| formula | symmetry | case | experimental value | theory | remark | E_form [eV/atom] |
|---|---|---|---|---|---|---|
| Mo3Te8Ti | P-6m2 | - | - | vdW-DF-cx | doubtful: it includes the strain energy of another functional's geometry | -0.34 |
| BiO6Pb2Ta | Fm-3m | - | - | GGA-PBE | - | -1.59 |
| GaAl2As2Sb | P3m1 | - | - | GGA-PBE | - | -0.30 |
| Ba4CaO5 | I4/mmm | - | - | SevenNet-0 (machine-learned potential) | - | -2.58 |
| TiWRu3Ni3 | Pmm2 | - | - | PET-OMat-S (machine-learned potential) | - | -0.20 |
| In4Ni | I4/mmm | - | - | GGA-PBE | - | 0.01 |
| FeLaSi | I41md | - | - | PW91 | doubtful: it includes the strain energy of another functional's geometry | -0.38 |
| HfZr2CN2 | P3m1 | - | - | LAK | - | -1.61 |
| CrFeP2Pd2 | P-62m | - | - | PET-OMat-S (machine-learned potential) | - | -0.29 |
| farringtonite Mg3O8P2 | - | - | formation enthalpy -3780 kJ/mol (powder, 298 K, tabulated thermochemical value) | PBE+D3(BJ) | - | -2.57 |
| Ni2GeSi | Pmm2 | - | - | GGA-PBE | - | -0.30 |
| TiVSi2 | Immm | - | - | r²SCAN | doubtful: it includes the strain energy of another functional's geometry | -0.42 |
| AgBr4KPd | Pmmm | - | - | GGA-PBE | - | -0.77 |
| ordered GeS0.5Se0.5 | Pmn21 | - | - | PET-MAD-S 1.6 (machine-learned potential) | doubtful: it includes the strain energy of another functional's geometry | -0.21 |
| VPtNi | Pmmm | - | - | DFT-LDA | doubtful: it includes the strain energy of another functional's geometry | -0.44 |
| BiSbSeTe2 | C2/m | - | - | rev-vdW-DF2 | - | -0.24 |
| CsI3Tl | Pm-3m | - | - | PBE+D3(BJ) | - | -1.12 |
| CoNiGeSi | P21/m | - | - | GGA-PBE | doubtful: it includes the strain energy of another functional's geometry | -0.38 |
| HfO9Pb3Ti2 | P-3m1 | - | - | SevenNet-l3i5 (machine-learned potential) | - | -2.37 |
| Ni3Pd4 | R-3m | magnetic ordering: ferromagnetic | - | GGA-PBEsol | - | 0.06 |
| SnZrTe3 | R3m | - | - | SevenNet-l3i5 (machine-learned potential) | - | -0.43 |
| BiSb3Te6 | - | sheet | - | GGA-PBEsol | doubtful: it includes the strain energy of another functional's geometry | -0.09 |
| BaSe3V | P63/mmc | magnetic ordering: ferromagnetic | - | WC | doubtful: it includes the strain energy of another functional's geometry | -1.34 |
| C4GePb5 | Imm2 | - | - | PBEsol+D3(BJ) | doubtful: it includes the strain energy of another functional's geometry | 1.30 |